First-principles data

Ge3Si2C (space group P3m1), -1% (0001) biaxial strain; revPBE; calculated band gap: 0.0 eV
YLuAl2O6 (space group I-42m); DFT (LDA); calculated band gap: 3.7 eV
GaInPAs (space group R3m); HSE06@PBE; calculated band gap: 0.8 eV
SnHfO4 (space group Cmmm); GW (G₀W₀@PBE); calculated band gap: 4.2 eV
Zn4S3Se (space group P3m1); TPSS; calculated band gap: 1.6 eV
SnGe7 (space group Cm), shear strain of +4.5% between the [010] and [100] directions; TPSS; calculated band gap: 0.0 eV [observed: SnGe7 (alloy, Fd-3m): band gap = 0.44 eV (film, 295 K, micro-photoluminescence peak of the direct band-edge emission)]
Ga5InN6 (space group R3), +1.6% (11-20) biaxial strain, out-of-plane dimension fixed; HSE06@PBE; calculated band gap: 2.0 eV
EuScAl8 (space group C2/m), -2.25% uniaxial strain along [010]; DFT-PBEsol; calculated band gap: 0.0 eV
Au2BrI (space group R3m); DFT-PBE; calculated band gap: 0.0 eV
ZrSi7C8 (space group Pm); HSE06@PBE; calculated band gap: 2.3 eV
Ga4TeSe2S (space group P3m1), -4.5% (0001) biaxial strain, out-of-plane dimension fixed; PBE+D2 (remark: doubtful: the gap is so narrow that the bands may be crossed or inverted); calculated band gap: 0.1 eV
AlSc2N3 (space group I4/mmm), +2.4% (110) biaxial strain; DFT (LDA) (remark: doubtful: the gap is so narrow that the bands may be crossed or inverted); calculated band gap: 0.1 eV
ferroelectric TaLiO3, uniaxial strain ε = +0.8% along [0001]; DFT-PBEsol; calculated band gap: 3.8 eV [observed: unstrained TaLiO3 (R3c): band gap = 4.7 eV]
Al2InAs3 (space group P3m1), in the GaAl2As3 lattice; PW91; calculated band gap: 1.0 eV
α-AlF3 (space group R-3c); WC; calculated band gap: 7.8 eV [observed: band gap = 11.0 eV (approximate value)]
Sn2Li2O5 (space group Ccc2), uniaxial strain ∥ [010]: +1.5%, transverse dimensions constant; PBE+D3(BJ); calculated band gap: 2.0 eV